Computed values

Within r²SCAN, ZrHfAs (#62) is found to have an average volume per atom of 19.6 Å3/atom.
Y8NiSn2 (C2/m) was studied in r²SCAN, where its formation energy equals -0.38 eV/atom.
Within r²SCAN, ZrGeF6 (Fm-3m) is found to have an elastic constant C$_{11}$ of 138 GPa, an elastic constant C$_{12}$ of 27.2 GPa and an elastic constant C$_{44}$ of 6.1 GPa.
Within r²SCAN+rVV10, KHPo (Pm) is found to have an absorption cross section per unit volume of a small sphere in water from 400 to 700 nm of 27 μm²/μm³ and an absorption cross section per unit volume of a small sphere in water from 700 to 1350 nm of 1.0 μm²/μm³.
Within r²SCAN+U, iron(III) oxyfluoride (FeOF) (#14) is found to have a band gap pressure coefficient of -10.1 meV/GPa, a calculated change in band gap per unit volumetric strain of 1.19 eV, a d ln M/d ln V of 0.02 and a bulk modulus B of 117 GPa.
Y$_{6}$Ge$_{2}$SiTe$_{3}$ (#12) was studied in r²SCAN+rVV10, where its bulk modulus K equals 66 GPa.
Within r²SCAN, SrAuSn (C2/m) is found to have an average volume per atom of 26.6 Å3/atom. Measurements on SrAuSn (Pnma) find a volume of 25.91 Å³/atom (diffraction).
MnAg$_{3}$Cl$_{7}$ (#8) was studied in r²SCAN+U+rVV10, where its average net Bader charge per Ag atom equals 0.71 e, its average net Bader charge per Mn atom equals 1.58 e and its average net Bader charge per Cl atom equals -0.53 e.
double perovskite WMnCa$_{2}$O$_{6}$ was studied in r²SCAN+U, where its effective mass of electrons equals 3.30 m_e.
Al$_{5}$IrMg (#123) was studied in r²SCAN, where its 450 nm reflectance equals 68 %, its 550 nm reflectance equals 69 %, its 633 nm reflectance equals 67 % and its 650 nm reflectance equals 66 %.
half-Heusler ZrFeTe was studied in r²SCAN, where its bulk modulus K equals 148 GPa.
Within r²SCAN+rVV10, pyrargyrite (silver orthothioantimonite) is found to have a bulk modulus K of 36 GPa.
TiHf$_{3}$Sb$_{2}$ (#71) was studied in r²SCAN, where its V$_{zz}$ at the Ti nucleus equals -4.53 ×10²¹ V/m², its titanium electric field gradient (EFG) asymmetry parameter equals 0.06, its magnitude of the Ti quadrupole coupling constant equals 27.1 MHz, its highest Ti NQR frequency equals 5.80 MHz, its V$_{zz}$ at the Sb nucleus equals 1.70 ×10²¹ V/m² and its antimony electric field gradient (EFG) asymmetry parameter equals 0.06.
EuTcP$_{2}$O$_{8}$ (#12) was studied in r²SCAN, where its formation energy equals -2.50 eV/atom.
CuNi$_{5}$Fe$_{6}$ (#65) was studied in r²SCAN, where its d ln M/d ln V equals 0.52 and its bulk modulus B equals 188 GPa.
Within r²SCAN+rVV10, BiIn$_{3}$ (#139) is found to have a real relative permittivity (n² − k²) at 633 nm of -31 and an imaginary part of the dielectric function at 633 nm of 25.
Within r²SCAN shifted to the HSE06 gap, Sn$_{2}$IrRhTa$_{2}$ (#6) is found to have a calculated absorption onset energy minus bandgap of 0.60 eV, a direct-transition absorption onset at α = 10 × 10⁴ cm⁻¹ of 2.41 eV, a direct optical absorption coefficient α at λ = 589 nm of 0.18 per μm and a theoretical maximum power conversion efficiency of a 0.5 μm thick solar cell from direct absorption of 13.6 %.
Within r²SCAN, CdAg$_{2}$SiTeS$_{3}$ (#8) is found to have an elastic constant C$_{11}$ of 87.4 GPa, an elastic constant C$_{12}$ of 32.1 GPa, an elastic constant C$_{13}$ of 45.7 GPa, an elastic constant C$_{22}$ of 74.9 GPa, an elastic constant C$_{23}$ of 43.2 GPa and an elastic constant C$_{33}$ of 67.0 GPa.
Within r²SCAN, antiperovskite SnFe$_{3}$C is found to have a d ln M/d ln V of 1.37 and a bulk modulus B of 145 GPa.
Ir$_{6}$TiSc$_{5}$ (#71) was studied in r²SCAN, where its average volume per atom equals 16.3 Å3/atom.
GaMgLi$_{4}$ (#191) was studied in r²SCAN, where its formation energy equals -0.18 eV/atom.
LiGeN (P63mc) was studied in r²SCAN+rVV10, where its V$_{zz}$ at the Li nucleus equals 0.063 ×10²¹ V/m², its lithium electric field gradient (EFG) asymmetry parameter equals 0.00, its magnitude of the Li quadrupole coupling constant equals 0.061 MHz, its highest Li NQR frequency equals 0.030 MHz, its V$_{zz}$ at the Ge nucleus equals -16.4 ×10²¹ V/m² and its germanium electric field gradient (EFG) asymmetry parameter equals 0.00.
Within r²SCAN, Ga$_{4}$Zn$_{3}$AgBa$_{2}$ (#115) is found to have an electron occupation of the 4s subshell per gallium atom of 1.6, a Ga 4s-band center vs. E$_{F}$ (occupied states) of -5.92 eV, an electron occupation of the 4p subshell per gallium atom of 2.9 and a Ga 4p-band center vs. E$_{F}$ (occupied states) of -2.17 eV.
Zn$_{3}$Rh$_{4}$Ti (#123) was studied in r²SCAN, where its interband ε$_{2}$ averaged over 800–2500 nm equals 28.
CoUH$_{6}$ (#166) was studied in r²SCAN, where its nearest-neighbour Co–H distance equals 1.53 Å and its nearest-neighbour U–H distance equals 2.42 Å.
Ni$_{3}$Si$_{2}$ (#62) was studied in r²SCAN, where its hyperbolic window width equals 0.00 eV and its interband ε$_{2}$ averaged over 800–2500 nm equals 40.
Sm2O2Te (I4/mmm) was studied in r²SCAN, where its shear modulus μ equals 40.9 GPa, its Young's modulus E equals 105 GPa, its Poisson's coefficient ν equals 0.29, its mass density equals 7.49 g/cm3, its bulk modulus B equals 81.1 GPa and its universal elastic anisotropy (A$_{U}$) equals 1.3.
Y2Pt9Al16 (Immm) was studied in r²SCAN, where its electron occupation of the 4d subshell per yttrium atom equals 2.0, its Y 4d-band center vs. E$_{F}$ (occupied states) equals -2.54 eV, its electron occupation of the 5d subshell per platinum atom equals 9.0, its Pt 5d-band center vs. E$_{F}$ (occupied states) equals -4.49 eV, its electron occupation of the 3p subshell per aluminum atom equals 2.2 and its Al 3p-band center vs. E$_{F}$ (occupied states) equals -4.21 eV.
Bi$_{2}$AgTeS$_{3}$ (#166) was studied in r²SCAN+rVV10, where its elastic constant C$_{11}$ equals 86.2 GPa, its elastic constant C$_{12}$ equals 55.1 GPa, its elastic constant C$_{13}$ equals 39.6 GPa, its elastic constant C$_{33}$ equals 65.2 GPa, its elastic constant C$_{44}$ equals 8.8 GPa and its elastic constant C$_{14}$ equals 3.6 GPa.
Pb(N3)Cl (No. 11) was studied in r²SCAN, where its average net Bader charge per Pb atom equals 1.43 e, its average net Bader charge per N atom equals -0.25 e and its average net Bader charge per Cl atom equals -0.68 e.
NaK$_{2}$BO$_{3}$ (#5) was studied in r²SCAN, where its formation energy equals -2.11 eV/atom.
Within r²SCAN+rVV10, SnCe$_{2}$Rb$_{3}$S$_{6}$ (#12) is found to have a DOS(E$_{F}$) (with SOC) of 0.93 per eV per atom.